Simulation summary

Crystal & Space group & Case & Theory & Result & measured \\
\hline
NiCu7 & #12 & biaxially strained by +2.4% in the (001) plane & PBEsol & d_max from Cu to its first coordination shell 2.608 Å; strain perpendicular to the (001) plane -1.756 % & - \\
ordered Ga0.5Al0.5Sb0.75P0.25 & #156 & biaxially strained by +1.5% in the (0001) plane & PBEsol & strain perpendicular to the (0001) plane -0.707 % & - \\
copper(I) tetrathiophosphate (Cu3PS4) & #6 & - & PBEsol & mean atomic volume 17.0 Å³/atom & Cu3PS4 (Pmn21): volume 17.52 Å³/atom (diffraction) \\
TaVO5 & Cm & +1.5% uniaxial strain along [100] & PET-OMAD-S (machine-learned potential) & mean atomic volume 12.9 Å³/atom & unstrained TaVO5 (Pnma): volume 16.19 Å³/atom (diffraction) \\
InAlZnO4 & #160 & - & PBEsol & calculated energy band gap 1.83 eV & - \\
CoNi3Si8 & #123 & - & rev-vdW-DF2 & density of electronic states g(E) within roughly 0.4 eV on either side of the Fermi level 0.185 states/eV per atom & - \\
ordered W0.5Mo0.5Ge0.25Si1.75 & #99 & - & PBE & mean atomic volume 13.9 Å³/atom & - \\
titanium monoaluminide (TiAl) & #123 & fixed MnAl cell & LDA & density of electronic states g(E) within roughly 0.2 eV on either side of the Fermi level 0.799 states/eV per atom; mean magnitude of the group velocity on the Fermi surface 3.982 10⁵ m/s & - \\